r²SCAN run on InCuNi₂ (space group Fm3̄m) finished: volume = 13 Å³ per atom
r²SCAN run on fluorite-type Sn₂Pt, biaxially strained by -2.4% in the (110) plane finished: volume = 22 Å³ per atom [experiment: unstrained Sn2Pt (Fm-3m): volume = 22.25 Å³/atom (diffraction)]
LDA run on Ca₂Cs₄Te₃S (space group Cm) finished: volume = 43 Å³ per atom
GGA-PBEsol run on BiInSbTe (space group P1̄) finished: volume = 31 Å³ per atom
r2SCAN+D3(BJ) run on beta-GaS (space group P63/mmc), +1% uniaxial strain along [11-20] finished: volume = 22 Å³ per atom [experiment: unstrained GaS (P63/mmc): volume = 21.57 Å³/atom (diffraction)]
r2SCAN+rVV10 run on Pt₂PdSe₆ (space group R3̄) finished: volume = 21 Å³ per atom
HSE run on Zr2WMo3 (space group R-3m) finished: volume = 18 Å³ per atom
PET-OMat-S (machine-learned potential) run on magnesium molybdate (MgMoO₄) (space group I4₁/amd) finished: volume = 13 Å³ per atom [experiment: MgMoO4 (C2/m): volume = 13.23 Å³/atom (293 K, diffraction)]
r²SCAN run on AgAsSe (space group Pnma) finished: volume = 26 Å³ per atom
SevenNet-l3i5+D3(BJ) (machine-learned potential) run on Ba2ZnO2ClBr (space group I4mm) finished: volume = 21 Å³ per atom
r²SCAN run on Ga₄B₂As₃Sb₃ (space group P3m1) finished: volume = 23 Å³ per atom
PBE0-1/3 run on SSe₂ (space group P4₁2₁2) finished: volume = 26 Å³ per atom
MS-B86bl run on Ga₂TiZn (space group P4/mmm) finished: volume = 15 Å³ per atom
HSE run on Zr5Ru3 (space group P4/mmm), -2.25% uniaxial strain along [110] finished: volume = 18 Å³ per atom
r²SCAN run on Al₄CdCa (space group F4̄3m) finished: volume = 20 Å³ per atom
PET-OMat-S (machine-learned potential) run on ordered Hf₀.₇₅Zr₀.₂₅O₂ (space group P4̄3m) finished: volume = 11 Å³ per atom
HSE run on Ge₃Si₆C (space group Cm), uniaxial strain ε = +3% along [001] finished: volume = 19 Å³ per atom
r2SCAN+SOC run on Zn₂Y (space group P6̄2m) finished: volume = 20 Å³ per atom
GGA-PBEsol run on Ag₂RhTi (space group I4/mmm), under an applied pressure of 3 GPa finished: volume = 15 Å³ per atom
r²SCAN run on L10 MnPd (space group P4/mmm), -0.75% uniaxial strain along [110] finished: volume = 15 Å³ per atom [experiment: unstrained MnPd (P4/mmm): volume = 14.84 Å³/atom (diffraction)]
SOGGA run on PdPtBr6 (space group R-3) finished: volume = 24 Å³ per atom
r2SCAN+D3(BJ) run on MoWSSe₃ (space group P3m1) finished: volume = 20 Å³ per atom
r2SCAN+rVV10 run on HgNaSe (space group C2/m) finished: volume = 27 Å³ per atom
MACE-MPA-0 (machine-learned potential) run on Li₅PSe (space group P4/mmm) finished: volume = 15 Å³ per atom